According to r²SCAN+rVV10, AuSn15Te16 in R3m has a volume per atom of 31.6 A^3/atom. According to r²SCAN+U, Ca3RuO6 in P21/c has a volume per atom of 12.7 A^3/atom. At the r2SCAN level, Cu2MgO3 in Pmmn shows a volume per atom of 10.0 A^3/atom. Measurements on it find a volume of 9.94 Å³/atom (diffraction). At the r2SCAN level, B20 RhSn shows a volume per atom of 17.1 A^3/atom. Measurements on it find a volume of 16.90 Å³/atom (diffraction). At the r2SCAN level, ilmenite-type AgSbO3 shows a volume per atom of 13.8 A^3/atom. Experimentally, AgSbO3 (Fd-3m) has a volume of 13.44 Å³/atom (298 K, diffraction). According to r²SCAN+U, double perovskite Sr2CuIrO6 has a volume per atom of 12.3 A^3/atom. According to r2SCAN, Al35NbN36 in P3m1 has a volume per atom of 10.5 A^3/atom. According to r²SCAN+U+rVV10, trirutile-type NiSb2O6 has a volume per atom of 11.1 A^3/atom.